Calculated properties

Hf1 O8 Ti3 (space group #12), under biaxial strain of +1% in the (100) plane; PBEsol; largest Hf–ligand distance in the first coordination shell: 2.075 Å; strain along the (100) plane normal: -1.331 %
TiMoCN (space group P3m1), -0.5% uniaxial strain along [0001]; SevenNet-l3i5 (machine-learned potential); strain energy: 0.395 meV atom⁻¹; tension-positive uniaxial stress: -2.429 GPa
wurtzite InAs; PBEsol; elastic modulus C44: 20.94 GPa; Voigt-Reuss-Hill Poisson ratio ν_VRH: 0.301; Vickers hardness predicted by an empirical model: 3.839 GPa; v_L (polycrystal): 4.004 km s⁻¹; polycrystalline transverse sound velocity: 2.135 km s⁻¹; Debye temperature from elastic constants: 233.2 K [measured: InAs (F-43m): Poisson's ratio = 0.282 (isotropic average of measured elastic constants), Knoop hardness = 381 kgf/mm² (300 K), longitudinal speed of sound = 4.35 km/s, transverse speed of sound = 2.35 km/s, Debye temperature = 249 K (bulk value)]
Al1 Cu3 (space group #164), external pressure of 2 GPa; PBE; computed band gap E_g: 0.00 eV
Au3 In5 Sb1 Sn3 (space group #38), under biaxial strain of -1.5% in the (001) plane; MACE-MPA-0 (machine-learned potential); strain energy: 2.095 meV atom⁻¹; mean in-plane stress σ_∥ (positive = tensile): -0.836 GPa
Au1 Cu1 In8 (space group #21), under biaxial strain of -4.5% in the (001) plane; PBEsol; largest Cu–ligand distance in the first coordination shell: 2.749 Å; strain along the (001) plane normal: 6.329 %
Al1 Ga1 In3 N2 Sb3 (space group #8); LDA; electronic density of states near the Fermi level (within about 0.2 eV): 0.186 states/eV per atom
Al2 As1 P1 (space group #156); PBE; cell volume per atom: 22.2 Å³ per atom
C1 Ir1 S4 (space group #14), +1.5% axial strain in the [100] direction; PBEsol; cell volume per atom: 17.8 Å³ per atom
beta-Ti; PBEsol; electronic density of states near the Fermi level (within about 0.2 eV): 2.152 states/eV per atom; avg. Fermi velocity v_F: 3.091 10⁵ m/s
MoSe2, sheet, +1% biaxial strain in its plane; HSE06@PBE; computed E_g (direct): 1.811 eV
Hf2 N3 Ti1 (space group #164), under biaxial strain of -3% in the (0001) plane; PBEsol; electronic density of states near the Fermi level (within about 0.2 eV): 0.322 states/eV per atom; strain energy: 30.65 meV atom⁻¹; mean in-plane stress σ_∥ (positive = tensile): -15.70 GPa